DFT results

Within PBE, Mo2Ga5 (P4/mbm) (+3.6% shear strain between [100] and [001]) is found to have an average nearest-neighbor distance ⟨d_NN⟩ of 2.693 Å, a d_min(Mo–first shell) of 2.670 Å and a largest Mo–ligand distance in the first coordination shell of 2.843 Å.
Within r2SCAN, rock-salt PbTe (Fm-3m) is found to have a volume per atom of 34.7 Å³ per atom. Experimentally, it has a volume of 33.60 Å³/atom (diffraction).